formula & space group & case & functional & remark & result & measured \\
\hline
CuTaS3 & Pnma & -2.25% uniaxial strain along [001] & PBEsol & - & a 9.482 Å; unit-cell edge length b 3.472 Å; unit cell dimension c 11.43 Å; theoretical density 6.016 g/cm³; average nearest-neighbour interatomic distance 2.263 Å; distance from sulfur to the closest atom in its first coordination shell 2.247 Å & CuTaS3 (Pnma): a = 9.49, b = 3.53, c = 11.82 Å (diffraction, on the paper's own axes) \\
monoclinic CrWP4 & Cm & - & PBE & - & theoretical density 7.142 g/cm³; average nearest-neighbour interatomic distance 2.256 Å; a 11.01 Å; unit-cell edge length b 3.089 Å; unit cell dimension c 4.919 Å; interaxial angle β in the conventional cell 90.01 deg & - \\
orthorhombic Sn2GeSi7 & Imm2 & - & PET-MAD-S 1.6 (machine-learned potential) & - & B_0 73 GPa & - \\
tetragonal BiAl2As & P-4m2 & - & PBE & - & B_0 50 GPa & - \\
tetragonal SnZrBa2O6 & P4/mmm & +2% uniaxial strain along [110] & LDA & - & average volume per atom 14.2 Å^3/atom & - \\
monoclinic Ba2Sb2O5 & P21/c & - & r2SCAN & - & a 7.210 Å; unit-cell edge length b 7.576 Å; unit cell dimension c 5.920 Å; theoretical density 6.176 g/cm³; average nearest-neighbour interatomic distance 2.127 Å; interaxial angle β in the conventional cell 95.93 deg & - \\
rhombohedral Nb3Mo2N5 & R-3m & - & PET-MAD-S 1.6 (machine-learned potential) & - & isotropic shear modulus μ (Hill approximation) 42.61 GPa; isotropic Young's modulus in the Voigt–Reuss–Hill (VRH) scheme 121.2 GPa; elastic modulus C11 331.4 GPa; elastic modulus C12 229.4 GPa; elastic modulus C13 225.0 GPa; elastic modulus C33 308.1 GPa & - \\
monoclinic Cu4CdZnSi2Se8 & Pm & - & PET-OMat-S+D3(BJ) (machine-learned potential) & - & minimum optical phonon frequency ω_min at the Γ point (imaginary modes negative) 35.84 cm^-1 & - \\
HfWO4 & P4/mmm & - & PBE+rVV10L & - & E_f -2.49 eV atom⁻¹ & - \\
monoclinic Hg2Cd2STe3 & Pm & +1.2% biaxial strain in the (100) plane & PBEsol & - & a 6.208 Å; unit-cell edge length b 4.549 Å; unit cell dimension c 9.128 Å; theoretical density 6.705 g/cm³; average nearest-neighbour interatomic distance 2.685 Å; distance from mercury to the closest atom in its first coordination shell 2.573 Å & - \\
rhombohedral AlSc3N4 & R-3m & -2% uniaxial strain along [11-20] & PBEsol & - & strain energy per atom 5.405 meV/atom; uniaxial normal stress (compression negative) -8.219 GPa & - \\
cubic CuK2SbCl6 & Fm-3m & - & rev-vdW-DF2 & - & average volume per atom 27.2 Å^3/atom & - \\
cubic ScN & - & - & LDA+SOC & - & N(E) within ~0.2 eV of E_F 0.035 states/eV per atom & - \\
monoclinic TiZrHf2N4 & Cm & +3% biaxial strain in the (010) plane & PBE & - & average volume per atom 11.7 Å^3/atom & - \\
rhombohedral Mo3WNb3 & R3m & - & PET-OMAD-S (machine-learned potential) & without LO-TO splitting & ω_max(Γ) 233 cm^-1 & - \\
monoclinic MoHfO5 & Pm & -4.5% uniaxial strain along [100] & PBE & - & average volume per atom 13.7 Å^3/atom & - \\
tetragonal MnLaSi & P4/nmm & spins alternating (110) planes & LDA & - & N(E) within ~0.4 eV of E_F 1.162 states/eV per atom; largest local magnetic moment (spin contribution) 1.314 Bohr magnetons & MnLaSi (P4/nmm): ordered moment = 3.27 μB (for Mn, at 1.4 K, by neutron diffraction, on a polycrystal) \\
HfSe2 & - & nanosheet, -0.8% biaxial strain in its plane & HSE06@PBE & - & calculated E_gap 1.14 eV & - \\
cubic AlOs2Mo & Fm-3m & - & LDA & - & N(E) within ~0.2 eV of E_F 0.583 states/eV per atom; Fermi-surface average of v_F 3.699 10⁵ m/s; isotropic shear modulus μ (Hill approximation) 124.2 GPa; isotropic Young's modulus in the Voigt–Reuss–Hill (VRH) scheme 328.8 GPa; elastic modulus C11 439.7 GPa; elastic modulus C12 246.5 GPa & - \\
CdSnO2 & - & nanosheet & PBEsol & doubtful & ionization potential 5.21 eV & - \\
cubic Co2Hf & Fd-3m & on the lattice of TiCo2 & WC & - & calculated E_gap 0.00 eV & - \\
tetragonal NbSe2 & I41/amd & - & PBE & - & E_f -0.63 eV atom⁻¹ & - \\
trigonal Al2CS & P3m1 & - & GW (G0W0@PBE) & - & calculated direct band gap 3.194 eV & - \\
tetragonal Pt6MnSi & P4/mmm & - & PBE & not the ground state & magnetic moment 0.00 μ_B/atom & - \\